formula; space group; functional; result; measured
hexagonal Mo3 Ni2 O8; P6_3mc, No. 186; revTPSS; local spin moment on Ni 1.57 μB; ordered moment 1.1 μB (hexagonal, polar honeycomb M2Mo3O8 type, single crystal, for Ni, 2 K, single-crystal neutron diffraction)
Li2MoO4; R-3; DFT-r2SCAN; "longitudinal acoustic velocity (vL) 4.82 km s⁻¹; speed of sound (shear) 2.44 km s⁻¹; TD 338 K"; -
A15 Nb3Al; Pm-3n; AM05; lattice parameter along the a axis 5.138 Å; a = 5.187 Å (experimental column of Table I)
tetragonal CsPb2Br5; I4/mcm, No. 140; HSEsol; "isotropic shear modulus 9.52 GPa; polycrystalline Young's modulus E 23.6 GPa; ν (polycrystalline) 0.239; elastic tensor component C11 35.6 GPa; elastic tensor component C12 19.4 GPa; elastic tensor component C13 7.8 GPa"; -